Computed values

crystal	symmetry	system	functional	remark	result	measured
zirconium nitride (ZrN)	P6$_3$/mmc	-1% biaxial strain in the (0001) plane	PBE	doubtful	mean Fermi velocity 4.651 10⁵ m/s	-
NiGeSe2	P4mm	-	PBE	-	mean Fermi velocity 4.256 10⁵ m/s	-
TaVP$_2$	Imm2	-	SCAN	-	mean Fermi velocity 2.654 10⁵ m/s	-
CuSiSb$_2$	P4/mmm	-	rev-vdW-DF2	doubtful	mean Fermi velocity 9.998 10⁵ m/s	-
Heusler TiCo$_2$Sn	Fm$\bar{3}$m	-	r²SCAN	-	mean Fermi velocity 4.449 10⁵ m/s; shear modulus (Hill average) 91.34 GPa; Young's modulus (Hill average) 232.7 GPa; elastic constant C11 259.6 GPa; elastic constant C12 127.7 GPa; elastic constant C44 113.6 GPa	-
In$_2$NSb	P$\bar{4}$m2	-	PBE	-	mean Fermi velocity 5.066 10⁵ m/s	-
CuIn3	P4/mmm	-	PBEsol	-	mean Fermi velocity 9.913 10⁵ m/s	-
NiCuAl2	P-6m2	on the lattice of AgCuAl2	PBEsol	doubtful	mean Fermi velocity 5.623 10⁵ m/s	-
MgIn$_3$	Pm$\bar{3}$m	-	PBEsol	doubtful	mean Fermi velocity 12.86 10⁵ m/s	-
NiCu	P-6m2	-	r²SCAN	-	mean Fermi velocity 3.919 10⁵ m/s	-
L12 PdCu$_3$	-	+2% biaxial strain in the (001) plane	WC+SOC	doubtful	mean Fermi velocity 6.940 10⁵ m/s	-
HfZrN2	P-6m2	+1.6% biaxial strain in the (0001) plane	LDA	doubtful	mean Fermi velocity 4.756 10⁵ m/s	-
B2 AuZn	-	-	WC	doubtful	mean Fermi velocity 15.18 10⁵ m/s	-
WGe	Pmma	-	r²SCAN	doubtful	mean Fermi velocity 4.212 10⁵ m/s	-
AuCuSnBi	P3m1	-	PBEsol	doubtful	mean Fermi velocity 8.115 10⁵ m/s	-
LiRuCd$_2$	Fm$\bar{3}$m	on the lattice of LiRuIn2	PBEsol	-	mean Fermi velocity 4.226 10⁵ m/s	-
TiNb$_3$	P2/m	-	PBE	doubtful	mean Fermi velocity 3.290 10⁵ m/s	-
NiAl$_2$	P$\bar{3}$m1	+1% biaxial strain in the (0001) plane	r²SCAN	doubtful	mean Fermi velocity 6.092 10⁵ m/s	-
NbN	Fm-3m	on the lattice of ZrN	PBEsol	doubtful	mean Fermi velocity 7.279 10⁵ m/s	-
TiVMnFe	P4mm	at 5 GPa	WC	-	mean Fermi velocity 3.686 10⁵ m/s	-
D03 triiron aluminide	-	at 10 GPa	WC	-	mean Fermi velocity 2.106 10⁵ m/s; largest spin moment on one atom 2.206 μB	Fe3Al (Fm-3m) at ambient pressure: ordered moment 2.18 μB (for Fe)
HfSiC$_2$	Pmm2	-	PBEsol	doubtful	mean Fermi velocity 5.821 10⁵ m/s	-
PbTiCSn	Pmm2	at 3 GPa	r²SCAN	doubtful	mean Fermi velocity 4.492 10⁵ m/s	-
ordered TiSi$_{0.5}$Ge$_{0.5}$	C2/m	+2% biaxial strain in the (001) plane, other dimensions held	PBE	doubtful	mean Fermi velocity 3.592 10⁵ m/s	-
BaPtSb	P$\bar{6}$m2	-	RPBE	doubtful	mean Fermi velocity 4.502 10⁵ m/s	-
TaTiCN	P3m1	on the lattice of TaMoCN	optB86b-vdW	doubtful	mean Fermi velocity 3.221 10⁵ m/s	-
rock salt chromium nitride	-	-3% uniaxial strain along [111]	PBE	not the ground state	mean Fermi velocity 2.302 10⁵ m/s; spin polarisation near the Fermi level 68.51 %; largest spin moment on one atom 2.360 μB; uniaxial stress, positive in tension -6.696 GPa	unstrained CrN (Fm-3m): ordered moment 2.4 μB (for Cr, in the orthorhombic phase below the Néel point, by neutron diffraction)
hcp silver	P6$_3$/mmc	-3% biaxial strain in the (0001) plane, other dimensions held	revPBE+D3(BJ)	-	mean Fermi velocity 13.40 10⁵ m/s; mean in-plane stress, positive in tension -10.12 GPa	-
TiMoN$_2$	P$\bar{3}$m1	-	LDA	-	mean Fermi velocity 3.895 10⁵ m/s; shear modulus (Hill average) 239.5 GPa; Young's modulus (Hill average) 587.8 GPa; elastic constant C11 590.5 GPa; elastic constant C12 216.1 GPa; elastic constant C13 202.8 GPa	-
trinickel silicide (Ni$_3$Si)	Pm$\bar{3}$m	+1% biaxial strain in the (001) plane	WC	-	mean Fermi velocity 1.682 10⁵ m/s	-
δ-TiCu	-	+3.6% uniaxial strain along [100]	PBEsol	-	mean Fermi velocity 4.027 10⁵ m/s; energy relative to the unstrained cell -0.456 meV/atom; uniaxial stress, positive in tension 0.424 GPa	-
CuIn	P$\bar{3}$m1	on the lattice of AuIn	TPSS	doubtful	mean Fermi velocity 8.584 10⁵ m/s	-